Task: estimate the DFT (PBEsol) result for NbTa3CN3 (space group P3m1).
Answer: E_f -1.08 eV atom⁻¹

Task: estimate the DFT (PBEsol) result for CaPdO3 (space group P6_322) (remark: doubtful).
Answer: average electron effective mass 2.07 m_e

Task: estimate the DFT (PBEsol) result for Sr2HfS4 (space group I4/mmm) (keeping the Ba2HfS4 lattice).
Answer: onset energy of strong light absorption (abs. coeff. 10/μm) 2.134 eV, power reflection coefficient at 589 nm 29.32 %, n(589 nm) 3.293, k (589 nm) 0.453, n(193 nm) 2.135 and k (193 nm) 1.682

Task: estimate the r2SCAN meta-GGA result for BaSr2Mg (space group P4/mmm) (keeping the BaSr2Zn lattice).
Answer: near-Fermi-level density of states (DOS, window half-width ≈ 0.2 eV) 1.209 states/eV per atom, average Fermi velocity 2.799 10⁵ m/s, orientationally averaged unscreened plasma frequency 2.922 eV, basal-plane Drude plasma energy ħω_p 2.905 eV, c-axis Drude plasma frequency 2.956 eV and directionally averaged resistivity–mean free path product 21.70 10⁻¹⁶ Ω m²

Task: estimate the HSE12s+SOC result for W8NbMo (space group P-1) (biaxially strained by -4.5% in the (001) plane, cell otherwise fixed).
Answer: calculated VBM–CBM gap 0.00 eV

Task: estimate the r2SCAN meta-GGA result for ScZrAu6 (space group P4/mmm).
Answer: near-Fermi-level density of states (DOS, window half-width ≈ 0.2 eV) 0.794 states/eV per atom

Q: What does r2SCAN meta-GGA give for YCoSn2 (space group Cmcm)?
A: The lowest q = 0 optical phonon frequency ν_opt (minus sign if imaginary) is 72.51 cm-1.

Q: What does DFT (PBEsol) give for Y2CoGa3 (space group Cm)?
A: The near-Fermi-level density of states (DOS, window half-width ≈ 0.2 eV) is 0.726 states/eV per atom, the shear modulus (VRH average) is 45.37 GPa, the E_VRH is 116.9 GPa, the orientationally averaged unscreened plasma frequency is 3.438 eV, the directionally averaged resistivity–mean free path product is 14.78 10⁻¹⁶ Ω m² and the ν_VRH is 0.288.

As measured, BeTe (F-43m) has a smallest direct gap of 4.1 eV (zinc blende, 300 K, optical reflection).
Q: What does vdW-DF-cx give for zinc-blende beryllium telluride?
A: The calculated smallest direct gap is 3.671 eV.

Task: estimate the TASK result for Al2B6N5P3 (space group P3m1) (remark: doubtful).
Answer: average electron effective mass 0.61 m_e

As measured, In3AlP4 (alloy, P63mc) has a band gap of 2.05 eV (nanostructure, 300 K, cathodoluminescence).
Q: What does r2SCAN meta-GGA give for In3AlP4 (space group I-42m)?
A: The calculated smallest direct gap is 1.660 eV.

Task: estimate the HSE06+D3 result for Bi4As2Se3 (space group P-3m1) (-3% axial strain in the [1-100] direction).
Answer: calculated smallest direct gap 0.791 eV, strain energy Es 6.819 meV/atom and applied uniaxial stress (σ > 0 for tension) -2.523 GPa